Simulation summary

[PBE] Na2CrCl4 (Pbam, orthorhombic): density = 2.43 g/cm³, E_hull (compound itself excluded from the hull) = 64 meV atom⁻¹, E_coh = 3.16 eV per atom, DOS at EF = 0.15 per eV per atom
[DFT (HSE06)] Ag3Co2F7 (P1), start: HSE06: energy gap Eg of the HSE06 starting point for one-shot GW = 2.49 eV
[r²SCAN] LuRuO4 (P21/c, monoclinic): volume per atom = 12 Å^3/atom
[r²SCAN] Th3PaO8 (Cmmm, orthorhombic): net magnetization = 0.0 μB per atom
[r²SCAN] TiCr2H6 (I4/mmm): volume per atom = 7 Å^3/atom
[r2SCAN+rVV10] BiAuBr6 (C2/c): volume per atom = 31 Å^3/atom; vs experiment: BiAuBr6 (P-1): volume = 31.30 Å³/atom (diffraction)
[r²SCAN] Na3LaO2(O2) (P63/mmc, hexagonal): volume per atom = 14 Å^3/atom
[PBE] Sc2TiPt5 (P4/mmm, tetragonal): largest local moment = 0.37 Bohr magnetons, Js = 0.00 T, magnitude of the spin polarization at the Fermi level = 0.0 %, min(E_non-FM) − EFM = -1 meV per magnetic atom
[r²SCAN] Na2NiCoO4 (P2/c, monoclinic): net magnetization = 0.0 μB per atom
[r2SCAN+D4] Bi2Ge2Po2Te3 (P3m1): formation enthalpy = -0.1 eV per atom
[r²SCAN] BaSi(BO3)2 (R-3, rhombohedral): density = 4.26 g/cm³, E_hull (compound itself excluded from the hull) = 102 meV atom⁻¹, E_coh = 6.49 eV per atom
[r2SCAN+rVV10] RaSr2Bi2 (P-3m1): density = 5.96 g/cm³, E_hull (compound itself excluded from the hull) = -2 meV atom⁻¹, E_coh = 3.22 eV per atom
[r2SCAN+rVV10] monoclinic Li3InCl6 (C2/m, monoclinic): G = 17 GPa, tensile modulus = 42 GPa
[r²SCAN] HgCdO2 (C2/m, monoclinic): volume per atom = 16 Å^3/atom; vs experiment: volume = 15.04 Å³/atom (diffraction)
[r2SCAN+rVV10] YIn3Cl6 (P21, monoclinic): density = 3.63 g/cm³, E_coh = 3.69 eV per atom
[PBE] ZrW4C5 (P63/mmc, hexagonal): volume per atom = 11 Å^3/atom
[an optimally tuned hybrid (PBE-based)] Ba2CdH6 (P-3m1, trigonal): tuned short-range Hartree–Fock exchange fraction = 31.3 %, spread of the Wannier function used for tuning = 4.34 Å²
[r²SCAN] Mn3FeCo8Si4 (Pm-3m): net magnetization = 1.3 μB per atom
[r²SCAN] Hf2WRe3 (P63/mmc, hexagonal): net magnetization = 0.0 μB per atom
[r²SCAN] Li3NdBi2 (P-3m1): density = 6.80 g/cm³, E_hull (compound itself excluded from the hull) = -24 meV atom⁻¹, DOS at EF = 0.02 per eV per atom
[r²SCAN] CaIr4CdB4 (F222): net magnetization = 0.0 μB per atom
[r²SCAN] BaMnGe (P4/nmm, tetragonal): r2SCAN saturation magnetization μ_0M_s = 0.00 T
[PBE] LuRhIn (Pnma): net magnetization = 0.0 μB per atom
[r2SCAN+rVV10] ReOCl3 (P21/c, monoclinic): bulk modulus B = 16 GPa
[r2SCAN+rVV10] 1T-LiTiSe2 (P-3m1) (remark: the magnetic order is undecided): net magnetization = 0.2 μB per atom
[HSE06] TlGa4P5 (I-4, tetragonal): calculated direct band gap = 2.10 eV
[r²SCAN] LiCr2F6 (P42/mnm): formation enthalpy = -3.0 eV per atom
[r2SCAN+rVV10] Ba3Eu2O5Br (Pmmm, orthorhombic): density = 5.96 g/cm³, E_coh = 5.40 eV per atom, DOS at EF = 0.68 per eV per atom
[PBE] ZrFe2Si2 (I4/mmm, tetragonal): calculated energy band gap = 0.0 eV
[r2SCAN+U] CsCuNiF6 (Imma, orthorhombic): degree of spin polarisation of a current flowing in the best direction = 0.0 %, maximal altermagnetic spin-splitting energy = 0.00 eV, mean altermagnetic band splitting = 0.000 eV, energy by which the lowest altermagnetic ordering is favored over its best non-AM competitor = -13.6 meV per magnetic atom
[HSE06] CuSe2Cl (I212121, orthorhombic): calculated energy band gap = 1.3 eV; vs experiment: CuSe2Cl (P21/c): band gap = 1.45 eV
[r²SCAN] GdIr3Si2 (P6/mmm): density = 13.48 g/cm³, E_hull (compound itself excluded from the hull) = 35 meV atom⁻¹, E_coh = 6.78 eV per atom, DOS at EF = 0.27 per eV per atom